r2SCAN predicts that Mg2Ti2NbN5 (I41/a) has a formation energy of -1.52 eV/atom.

r2SCAN predicts that tetragonal Th2Ti2Sn2O3 (I4/mmm) has a formation energy of -2.25 eV/atom.

r²SCAN+U predicts that monoclinic BaMn3O4 (Cm) has a magnetic moment of 0.00 μB/atom.

r²SCAN+rVV10 predicts that triclinic BaPb(CO3)2 (P-1) has a formation energy of -1.99 eV/atom.

r2SCAN gives tetragonal ZnMn2O3 (I-4m2) a formation energy of -1.81 eV/atom.

PBE predicts that monoclinic SiO2 (C2/c) has a volume of 13.8 Å³/atom. Experimentally, it has a volume of 12.67 Å³/atom (298 K, diffraction).

r2SCAN predicts that monoclinic Sc3Zr15In2 (Pm) has a formation energy of -0.11 eV/atom.

HSE06 gives orthorhombic CuSbOS (Pmn21) a calculated band gap of 1.64 eV.

r2SCAN gives hexagonal CsHgBr3 (P63/mmc) a calculated band gap of 2.16 eV. Experimentally, CsHgBr3 (trigonal noncentrosymmetric, P32) has a band gap of 3.0 eV (powder, UV-vis diffuse reflectance).

r2SCAN predicts that ZrAl4C4 (P-3m1) has a shear modulus of 138 GPa and a Young's modulus of 332 GPa.

HSE06 predicts that monoclinic Pb2CdO2Cl2 (C2/m) has a calculated least direct gap of 3.50 eV.

r2SCAN gives cubic Zr8Co9Sb8 (F-43m) a largest atomic moment of 1.60 μB, a magnetisation of 0.08 T, a size of the spin polarisation at Fermi level of 85 % and a lead of parallel spins over the best other order of 44 meV per magnetic atom.